[DFT-PBEsol] elpasolite F6FeKRb2, using the Rb2KScF6 cell parameters: max. atomic spin moment ms = 3.921 μB
[DFT-PBE] AsMo2V [I-42m]: max. atomic spin moment ms = 0.000 μB
[DFT-PBE] MnGeO4 [Cmmm] (remark: not the ground state): max. atomic spin moment ms = 2.418 μB
[DFT-PBE] CdMnTe2 [R3m], AFM, alternating (10-11) planes: max. atomic spin moment ms = 4.748 μB
[DFT-HSE06] O4TaV [Pnc2]: max. atomic spin moment ms = 1.533 μB
[DFT-PBE] La2Ni3Si6 [Cmcm]: max. atomic spin moment ms = 0.000 μB
[DFT-PBE] spinel CoO4Rh2, P = 4 GPa: max. atomic spin moment ms = 2.230 μB [measured: CoO4Rh2 (cubic spinel, Fd-3m) at ambient pressure: ordered moment 3.11 μB (for Co, 4 K, neutron powder diffraction)]
[DFT-HSE06] Al2Co3GeO8 [Imm2], uniaxial strain ∥ [100]: -2.25%, transverse dimensions constant: max. atomic spin moment ms = 2.494 μB
[DFT-PBEsol] MnO6Sr2Zr [P4/mmm] (remark: not the ground state): max. atomic spin moment ms = 2.817 μB
[DFT-PBE] F6Li2Mn [P-31c], under uniaxial strain of +3% in the [0001] direction: max. atomic spin moment ms = 2.720 μB, total energy per atom referenced to zero strain = 1.012 meV atom⁻¹, σ (uniaxial, tension positive) = 1.582 GPa
[PBE+U] Cs2Mn3GeF12 [R-3m]: max. atomic spin moment ms = 4.670 μB
[DFT-PBE] FeV2Zn3 [P63/mmc]: max. atomic spin moment ms = 1.900 μB
[LDA+U] rutile F2Ni: max. atomic spin moment ms = 1.739 μB [measured: ordered moment 1.99 μB (rutile, powder, for Ni, neutron diffraction)]
[DFT-HSE06] S2V [P63mc], using the SnS2 cell parameters: max. atomic spin moment ms = 1.253 μB
[DFT (LDA)] MnO6Sr2Ti [Fm-3m]: max. atomic spin moment ms = 2.494 μB
[DFT (LDA)] MgMnSSe [Pmm2], using the MgZnSSe cell parameters: max. atomic spin moment ms = 4.647 μB
[DFT-PBEsol] CoGe [Pm-3m], AFM, alternating (111) planes: max. atomic spin moment ms = 0.000 μB
[DFT-PBE] MnCoAs [P4/nmm]: max. atomic spin moment ms = 3.168 μB
[DFT-r2SCAN] rhombohedral O3V2, under biaxial strain of +1.5% in the (0001) plane: max. atomic spin moment ms = 1.890 μB [measured: unstrained O3V2 (R-3c): ordered moment 1.2 μB (for V)]
[DFT-r2SCAN] CoNa4O8P2 [P-1]: max. atomic spin moment ms = 2.690 μB
[PBE+U] BaCr2O6Sr2 [I4/mmm]: max. atomic spin moment ms = 2.900 μB
[DFT-r2SCAN] CrF2O2V [C2/c]: max. atomic spin moment ms = 2.950 μB
[DFT-PBE] Co2MoO8W [P2]: max. atomic spin moment ms = 2.553 μB
[rVV10] CuH4CoO4 [P-1], +1.6% uniaxial strain along [100]: max. atomic spin moment ms = 2.540 μB, total energy per atom referenced to zero strain = 0.411 meV atom⁻¹, σ (uniaxial, tension positive) = 1.058 GPa
[PBEsol+U] NiIBr, sheet, +4% biaxial strain in its plane: max. atomic spin moment ms = 1.490 μB
[DFT-PBE] BFe4Ru8 [Fd-3m]: max. atomic spin moment ms = 0.080 μB
[LDA+U] AgCrSSe [R3m], uniaxial strain ∥ [0001]: +1.5%, transverse dimensions constant: max. atomic spin moment ms = 3.233 μB
[vdW-DF-cx] ordered MnSe0.25Te0.75 [Pmm2]: max. atomic spin moment ms = 3.820 μB
[DFT-r2SCAN] BiLiMn2O4 [P4/nmm]: max. atomic spin moment ms = 4.370 μB
[PBE+U] AlFeLa2O6 [R-3]: max. atomic spin moment ms = 4.179 μB
[DFT-r2SCAN] O6RuSnSr2 [I4/m] (remark: not the ground state): max. atomic spin moment ms = 1.534 μB
[PBE+U] FeO6RuV [P42nm]: max. atomic spin moment ms = 4.210 μB